| compound | symmetry | case | observed | method | V/N [Å^3/atom] |
|---|---|---|---|---|---|
| orthorhombic Fe3NiB2 | Fmm2 | - | - | HISS | 9 |
| monoclinic HgZn2CdSSe3 | Cm | under biaxial strain of +1.5% in the (001) plane | - | BEEF-vdW | 27 |
| orthorhombic BeMg2ZnSeTe3 | Amm2 | - | - | PET-MAD-S 1.6 (machine-learned potential) | 28 |
| Sr2MnO2Cl2 | I4/mmm | -1.6% uniaxial strain along [001] | - | hybrid DFT (HSE06) | 19 |
| rhombohedral Al7N3Sb4 | R3 | - | - | DFT (r2SCAN) | 19 |
| orthorhombic ZnGaPO | Pca2_1 | - | - | DFT-PBEsol | 15 |
| Ba5SrO2S4 | C2/m | - | - | SevenNet-0 (machine-learned potential) | 28 |
| hexagonal rubidium dichloroiodate (RbICl2) | P6_3/mmc | - | - | DFT (r2SCAN) | 47 |
| orthorhombic ordered Sn0.5Si0.5O2 | Cmmm | - | - | PET-OMat-S (machine-learned potential) | 10 |
| cubic cobalt metal (Co) | Pm-3n | - | Co (Fm-3m): volume 11.13 Å³/atom (291 K, diffraction) | r2SCAN+rVV10 | 11 |
| monoclinic zirconium(IV) molybdate | C2/c | [001] axis strained uniaxially by -1.5% | unstrained ZrMo2O8 (C2/c): volume 13.00 Å³/atom (diffraction) | DFT (r2SCAN) | 13 |
| cubic KLi2Sb | Fm-3m | - | - | HSE12 | 23 |